First-principles data

Q: What does r2SCAN give for Li<sub>5</sub>Mo<sub>7</sub>Si<sub>4</sub>N<sub>18</sub> in P3m1?
A: The E<sub>form</sub> is -0.84 eV atom⁻¹.

Q: What does r2SCAN+rVV10 give for a (10-13)-oriented surface of SnI<sub>2</sub> in P-3m1?
A: The surface energy γ is 0.19 J m⁻².

Task: estimate the HSE06 result for GdAg7ZnSn3Te4Se8 in P1.
Answer: calculated smallest direct band-gap energy E<sub>g</sub>,dir 1.06 eV

Q: What does r2SCAN+rVV10 give for a (102)-oriented surface of Ag<sub>2</sub>CdSnS<sub>4</sub> in Pm (remark: perhaps lowered by a distortion)?
A: The surface energy γ is 0.42 J m⁻².

Q: What does RPBE give for the (111) surface of HfAuGa2 in P4/mmm?
A: The H adsorption energy (RPBE) is -0.02 eV, the S adsorption energy (RPBE) is -1.68 eV and the ΔE_H* − ΔE_S* (RPBE) is 1.66 eV.

Task: estimate the r2SCAN+rVV10 result for MgBeB<sub>6</sub> in Imma.
Answer: shear modulus 97 GPa and E-modulus 241 GPa

Q: What does PBEsol give for NbIr in P4/mmm?
A: The bulk modulus B<sub>0</sub> is 283 GPa.
When it is measured, the bulk modulus is 301 GPa (CuAu type).

Task: estimate the HSE06 result for MgGa<sub>2</sub>GeP<sub>4</sub> in Pc.
Answer: calculated smallest direct band-gap energy E<sub>g</sub>,dir 1.75 eV and calculated SOC-corrected band gap 1.70 eV

Task: estimate the r2SCAN+rVV10 result for Ca3C16Cl2 in R-3m.
Answer: mean surface energy of the equilibrium morphology 1.10 J m⁻², Wulff area fraction of the main facet family 44 %, ECS flatness 3.15, elongation of the crystal's equilibrium form 1 and E<sub>f</sub> of a 5 nm nanoparticle -0.301 eV atom⁻¹

Task: estimate the r2SCAN result for TaBe2 in Fd-3m.
Answer: average volume per atom 11.5 Å³ per atom

Task: estimate the HSE06+D3 result for AgI in P4/nmm.
Answer: average volume per atom 28.9 Å³ per atom
Measurements on AgI (P6mm) find a volume of 34.45 Å³/atom (diffraction).

Task: estimate the r2SCAN result for NdGeSbO6 in P312.
Answer: average volume per atom 12.9 Å³ per atom

Task: estimate the r2SCAN result for Ca<sub>2</sub>InGaO<sub>5</sub> in Ima2.
Answer: net spin moment 0.00 μB per atom

Q: What does LDA give for Mo<sub>20</sub>FeSi<sub>42</sub> in P2 (compare: mixture)?
A: The V<sub>0</sub> (LDA) is 12.96 Å³ per atom, the LDA formation energy is -0.540 eV atom⁻¹ and the highest LDA on-site magnetic moment is 1.04 Bohr magnetons.

Q: What does G0W0 with spin-orbit coupling give for SrCa3Ti4O12 in Pm?
A: The calculated VBM–CBM gap is 4.21 eV.

Q: What does r2SCAN give for Fe<sub>6</sub>AlB<sub>6</sub> in Cmmm?
A: The bulk modulus B<sub>0</sub> is 239 GPa.